How well do first-principles methods describe Cs2PtCl6 (Fm-3m)?

Volume. Calculations give 34 Å³/atom with MACE-MPA-0 (machine-learned potential), 26.67 Å³/atom with LDA, 32.08 Å³/atom with HSE06, 30.59 Å³/atom with r2SCAN, 29.84 Å³/atom with SCAN, 32.97 Å³/atom with PBE, 32.62 Å³/atom with SevenNet-l3i5 (machine-learned potential), 32.31 Å³/atom with mBEEF, 33.71 Å³/atom with TPSS, 30.68 Å³/atom with PET-MAD-S 1.6 (machine-learned potential) and 29.48 Å³/atom with PBEsol. Measurements give 29.35 Å³/atom (diffraction).

Lattice constant a. Calculations give 10.58 Å with PBE and 10.49 Å with HSE06. Measurements give 10.19 Å (cubic, powder X-ray diffraction), 10.215 Å (299 K, X-ray powder diffraction) and 10.2 Å (K2PtCl6 type).

Density. Calculations give 3.77 g/cm³ with PBE and 3.875 g/cm³ with HSE06. Measurements give 4.197 g/cm³.

Highest zone-center phonon (calculated without LO-TO splitting). Calculations give 317.1 cm⁻¹ with PBE, 334.2 cm⁻¹ with PBEsol and 331 cm⁻¹ with r2SCAN. Experiment gives 335 cm⁻¹ (powder, Raman) and 338.9 cm⁻¹ (low-temperature Raman).

Band gap. Calculations give 1.74 eV with LDA, 2.29 eV with r2SCAN, 3.54 eV with HSEsol, 2.27 eV with TPSS, 3.44 eV with HSE06@PBE, 2.02 eV with PBE, 1.85 eV with PBE+SOC, 3.60 eV with HSE06, 1.97 eV with AM05, 2.41 eV with SCAN, 4.49 eV with GW (G0W0@PBE), 2.49 eV with mBEEF and 1.96 eV with PBEsol. In the lab it is 2.16 eV (optical gap, powder).